Formula & Space group & lab value & Functional & Calculated electronic band gap [eV] \\
\hline
K$_{3}$CrF$_{6}$ & Fm-3m & - & HSE06 & 6.06 \\
AcAlV$_{2}$O$_{8}$ & P-3m1 & - & HSE06 & 4.82 \\
Ag$_{2}$Se & Pnma & Ag2Se (P212121): band gap 0.07 eV (approximate) & HSE06 & 0.28 \\
CaAlAtO$_{6}$ & P-31c & - & HSE06 & 3.02 \\
SrTaO$_{2}$N & Cc & SrTaO2N (I4/mcm): band gap 2.1 eV & HSE06 & 2.32 \\
C$_{14}$H$_{20}$N$_{2}$O$_{2}$ & P2$_{1}$/c & - & HSE06 & 4.05 \\
CaLaMnFeO$_{6}$ & Pc & - & HSE06 & 2.61 \\
Fe$_{3}$Ni$_{2}$Pd$_{3}$ & Pmmm & - & HSE06 & 0.00 \\
La$_{4}$Si$_{3}$ & I-43d & - & HSE06 & 0.00 \\
K3Ag2CeBr9 & P-3m1 & - & HSE06 & 1.00 \\
ZrSiO4 & I41/amd & band gap 7.1 eV (estimate from synchrotron-excited luminescence spectra) & HSE06 & 6.45 \\
Y$_{4}$CCl$_{6}$ & Pbam & - & HSE06 & 0.00 \\
Sr$_{3}$Pd$_{2}$Zn$_{2}$P$_{4}$ & P-3m1 & - & HSE06 & 0.00 \\
AgAuO$_{2}$ & I4$_{1}$22 & - & HSE06 & 0.57 \\
NpS & Fm-3m & - & HSE06 & 0.00 \\
AlCr5S8 & F-43m & - & HSE06 & 1.13 \\